Calculated properties

We ran DFT-HSE06 on ErCl3 (C2/m) (remark: 4f levels left out) and found that its calculated least direct gap is 6.42 eV. When 4H-strontium manganite is calculated with r2SCAN+rVV10, the largest atomic moment is 2.37 μB, the magnetisation is 0.00 T and the lead of parallel spins over the best other order is -110 meV per magnetic atom. When SrMnO3 (Pm-3m) is measured, the ordered moment is 2.6 μB (for Mn, 77 K, neutron diffraction).